Calculated properties

| Crystal | Symmetry | Case | expt. | Method | ΔE<sub>f</sub> [eV/atom] |
|---|---|---|---|---|---|
| Pt3B2 | R-3c | no spin | - | r2SCAN+rVV10 | -0.24 |
| NaSbF<sub>4</sub> | Cmm2, no. 35 | - | - | r²SCAN | -2.59 |
| HfSnO<sub>4</sub> | Pmn2<sub>1</sub>, no. 31 | - | - | r2SCAN+rVV10 | -2.88 |
| LiHfGe | P4/nmm, no. 129 | - | - | GGA-PBE | -0.53 |
| RhGa<sub>3</sub> | Cmcm, no. 63 | - | RhGa3 (P42/mnm): formation enthalpy -0.4654 eV/atom (powder, high-temperature direct synthesis calorimetry) | r²SCAN | -0.45 |
| RbZnScF<sub>6</sub> | F-43m, no. 216 | - | - | r²SCAN | -3.45 |
| hexagonal Na<sub>3</sub>Sb | P6<sub>3</sub>/mmc, no. 194 | - | formation enthalpy -227 kJ/mol (hexagonal, 298 K) | r2SCAN+rVV10 | -0.56 |
| PdPt<sub>5</sub>Sn<sub>2</sub> | I4mm, no. 107 | - | - | r²SCAN | -0.42 |